Simulation summary

Task: estimate the DFT-PBEsol result for calcium zirconate in #167.
Answer: atomic volume 13.0 Å³/atom
Measurements on CaZrO3 (Pm-3m) find a volume of 12.99 Å³/atom (diffraction).

Task: estimate the DFT-PBEsol result for Y₄Al₃GaO₁₂ in #2.
Answer: atomic volume 10.3 Å³/atom

Task: estimate the MACE-MPA-0 (machine-learned potential) result for chalcopyrite copper gallium telluride in #122 ([001] axis strained uniaxially by +0.75%).
Answer: atomic volume 28.4 Å³/atom

Q: What does GFN1-xTB (tight binding) give for In₂Ga₂Al₃P₇ in #160?
A: The atomic volume is 23.0 Å³/atom.

Q: What does OFR2 give for Ba₂H₂O₂ClBr in #156?
A: The atomic volume is 21.9 Å³/atom.

Task: estimate the DFT-PBEsol result for MnTe in Cmc21.
Answer: atomic volume 29.0 Å³/atom
In the lab, MnTe (P63/mmc) shows a volume of 25.20 Å³/atom (diffraction).

Task: estimate the DFT-r2SCAN result for SrMgPdZn in #160.
Answer: atomic volume 24.5 Å³/atom

Q: What does DFT-PBEsol give for PtNiAgAl₃ in #99?
A: The atomic volume is 14.0 Å³/atom.

Q: What does DFT-r2SCAN give for CaLaAu₂As₂ in #164?
A: The atomic volume is 23.3 Å³/atom.

Q: What does MACE-MPA-0 (machine-learned potential) give for Zr₂TiGeO₈ in #44?
A: The atomic volume is 11.8 Å³/atom.

Task: estimate the PET-OMAD-S (machine-learned potential) result for SnSiGe2 in Pm (-1% uniaxial strain along [010]).
Answer: atomic volume 24.7 Å³/atom

Q: What does DFT-r2SCAN give for MgZnSi2Sb3P in P1 (-0.8% uniaxial strain along [001])?
A: The atomic volume is 26.2 Å³/atom.

Q: What does HSE06+D3(BJ) give for ZnTlF₆ in #2?
A: The atomic volume is 14.6 Å³/atom.

Q: What does HSE12 give for Cu₂InAlTe₄ in #82?
A: The atomic volume is 29.0 Å³/atom.

Task: estimate the PET-OMat-S (machine-learned potential) result for CaRu₃SnGe in #187.
Answer: atomic volume 18.7 Å³/atom

Q: What does DFT (LDA) give for HfCoNiSi₃ in #160 (+0.5% equibiaxial strain in (0001))?
A: The atomic volume is 14.1 Å³/atom.

Q: What does PET-OMAD-S (machine-learned potential) give for CsHF in #12 ([100] axis strained uniaxially by -0.75%)?
A: The atomic volume is 22.4 Å³/atom.

Q: What does vdW-DF2 give for WMoPt₂Al₄ in #47?
A: The atomic volume is 16.2 Å³/atom.

Q: What does DFT-r2SCAN give for In4P3As in R3m?
A: The atomic volume is 26.4 Å³/atom.

Task: estimate the DFT (LDA) result for Cs2Ca2PAs in P4mm.
Answer: atomic volume 33.3 Å³/atom

Task: estimate the optB88-vdW result for yttrium sulfide in #15.
Answer: atomic volume 25.4 Å³/atom
As measured, Y2S3 (P21/m) has a volume of 23.57 Å³/atom (293 K, diffraction).

Q: What does PET-OMat-S (machine-learned potential) give for K₂ThCl₄IBr in #8?
A: The atomic volume is 38.8 Å³/atom.

Task: estimate the DFT-PBEsol result for Ti5Ge in Cmmm.
Answer: atomic volume 15.9 Å³/atom

Task: estimate the MACE-MPA-0 (machine-learned potential) result for Ti₂Ta in #63.
Answer: atomic volume 17.5 Å³/atom

Q: What does r2SCAN-L give for NbCoCuAl in #216?
A: The atomic volume is 13.4 Å³/atom.

Q: What does DFT-PBEsol give for IGZO in #160 (+1% equibiaxial strain in (0001))?
A: The atomic volume is 11.8 Å³/atom.

Task: estimate the DFT-PBEsol result for SrAg₂Te₂ in #164.
Answer: atomic volume 28.0 Å³/atom

Q: What does DFT-PBEsol give for Sn₃SiGe₄ in #38 (-0.5% equibiaxial strain in (100))?
A: The atomic volume is 26.6 Å³/atom.

Q: What does HSE06+D3(BJ) give for SnPt₂S₂Te₄ in #12?
A: The atomic volume is 22.6 Å³/atom.

Task: estimate the rigid-ion Morse (force field) result for calcium metasilicate in #19 (remark: doubtful: it relaxed to a cell whose proportions differ from the given one's by over 8%).
Answer: atomic volume 13.4 Å³/atom
As measured, CaSiO3 (P-1) has a volume of 12.56 Å³/atom (diffraction).

Q: What does AM05 give for TiTa₃Nb₂C₆ in #156?
A: The atomic volume is 10.8 Å³/atom.

Q: What does MACE-MPA-0+D3(BJ) (machine-learned potential) give for platinum disulfide in #166 (-1.2% equibiaxial strain in (0001))?
A: The atomic volume is 18.3 Å³/atom.
Experimentally, unstrained PtS2 (P-3m1) has a volume of 18.26 Å³/atom (diffraction).